DFT results

* IrPtSi$_{2}$ (P2$_{1}$/m, No. 11), Sb$_\text{Si}$ center (6-fold site), site fraction 1/16: SevenNet-0 (machine-learned potential) substitution energy E$_{sub}$ 1.0 eV
* ordered Hf$_{0.75}$Ti$_{0.25}$S$_{2}$ (P2/m, No. 10), v$_\text{S}^{0}$ center (site 1 of 4), 24-atom supercell: PBE+D3(BJ) (remark: doubtful: the moment doesn't fit the electron count, so bands are partly filled on this k-mesh) net μ$_{spin}$ per cell 1.776 μB, largest atomic spin magnetic moment 0.546 μB
* ε-InSe (P-6m2), sheet, 3 layers: PBE+D3(BJ) calculated E$_{g}$^dir 0.839 eV; vs experiment: InSe (P-6m2): optical gap 1.9 eV (film, 2 layers, 300 K, photoluminescence)
* CrAsSe$_{4}$ (P2/m, No. 10): rev-vdW-DF2 mean interlayer distance 5.486 Å